ordered LiTa0.5Nb0.5O3 (C2/c, #15) by LDA -> cell volume per atom 11.4 Å3/atom
8H-zinc sulfide (P6_3mc, #186), +0.8% biaxial strain parallel to (0001) by PET-OMAD-S (machine-learned potential) -> cell volume per atom 19.4 Å3/atom [experiment: unstrained ZnS (8-layer polytype, P63mc): volume 19.71 Å³/atom (diffraction)]
Li9Ge4 (P6_3/mmc, #194), -1.2% uniaxial strain parallel to [0001] by PET-MAD-S 1.6 (machine-learned potential) -> cell volume per atom 15.4 Å3/atom [experiment: unstrained Li9Ge4 (Cmcm): volume 16.61 Å³/atom (diffraction)]
In2AlAsSb2 (Pm, #6) by PBEsol+D3(BJ) -> computed VBM–CBM gap 0.00 eV
B1 cesium bromide by PET-OMat-S+D3(BJ) (machine-learned potential) (remark: without LO-TO splitting) -> highest-frequency Γ mode without LO–TO splitting 72 1/cm [experiment: CsBr (Pm-3m): highest zone-centre phonon 76.39 cm⁻¹ (measured phonon dispersion)]
ordered AlP0.5As0.5 (R3m, #160), sheared by +3.6% between the [0001] and [1-100] axes by GGA-PBE -> computed minimum direct band gap 2.029 eV
dizirconium silicide (I4/mcm, #140), +4.5% biaxial strain parallel to (001) by GGA-PBEsol -> a 6.855 Å, unit-cell edge length c 5.132 Å, crystal density 5.799 g/cm3, mean NN distance 2.778 Å, shortest center-to-vertex distance in the Zr coordination polyhedron 2.884 Å, maximum first-shell bond length around zirconium 3.652 Å [experiment: unstrained Zr2Si (C16, I4/mcm): density 6 g/cm³; unstrained Zr2Si (tetragonal, I4/mcm): a = 6.612 Å]
InGaSeTe (P-6m2), -0.5% biaxial strain in the (0001) plane by PBE+D3(BJ) -> cell volume per atom 29.4 Å3/atom